- MgZn7S7Te (P1), neutral Zn vacancy (site 3 of 7), 32-atom cell, from the pure elements: DFT (LDA) (remark: doubtful: it includes the strain energy of another functional's geometry) formation energy 2.4 eV
- monoclinic NbVCo2Ge2 (niobium vanadium cobalt germanide) (Pm), point defect Fe_Co (site 1 of 8), substitution level 1/16: DFT (r2SCAN) net spin moment of the cell 1 μB, largest spin moment on one atom 1.203 μB
- trigonal Al2BP2As (P3m1), (11-20) surface plane, film thickness 3.7 Å: PBEsol+D3(BJ) (remark: doubtful: it includes the strain energy of another functional's geometry) surface energy 1.0 J/m²
- Ti4RuCoCu2 (P4mm): DFT (r2SCAN) density of states within about 0.4 eV of the Fermi level 0.780 states/eV per atom, spin polarisation near the Fermi level -5.02 %, largest spin moment on one atom 1.835 μB
- cubic CaRh3O4 (calcium rhodium oxide) (Pm-3n), point defect V_Rh^{×}, simulation box of 32 atoms: DFT (LDA) (remark: doubtful: the average over energy may be far from the value at the Fermi level itself, and can even change the other way) density of states within about 0.4 eV of the Fermi level 0.841 states/eV per atom
- orthorhombic Y8ON5 (Cmmm): MACE-MPA-0 (machine-learned potential) bulk modulus 117 GPa
- rock-salt PbSe (Fm-3m), point defect Hf_Pb, Hf doping level: 3.7%: hybrid DFT (HSE06) calculated widest gap near the Fermi level 1.026 eV, net spin moment of the cell 0.000 μB, largest spin moment on one atom 0.000 μB [observed: undoped PbSe (rocksalt, Fm-3m): band gap 0.26 eV (direct)]
- InSb-I: DFT (r2SCAN) volume 35 Å³ per atom [observed: volume 33.85 Å³/atom (diffraction)]
- trigonal Ba3HfFe2O9 (barium hafnium iron oxide) (P-3m1), point defect O_i^{×}, simulation box of 30 atoms: r²SCANh (remark: doubtful: the run may have ended in a false, metastable or unconverged electronic or spin state) calculated widest gap near the Fermi level 0.323 eV, calculated gap between filled and empty levels 0.323 eV, net spin moment of the cell 8 μB, largest spin moment on one atom 3.635 μB
- orthorhombic Zn3STe2 (Imm2): hybrid DFT (HSE06) formation energy -0.7 eV per atom
- La2C2N4O (C2/c), Br substituting for O, 1 in 6: DFT-PBEsol (remark: doubtful: the cell isn't fully relaxed) net spin moment of the cell 1 μB, largest spin moment on one atom 0.090 μB
- tetragonal ordered Ba2.5Sr0.5Mg2 (P4/mmm): HSE03 density of states within about 0.4 eV of the Fermi level 0.939 states/eV per atom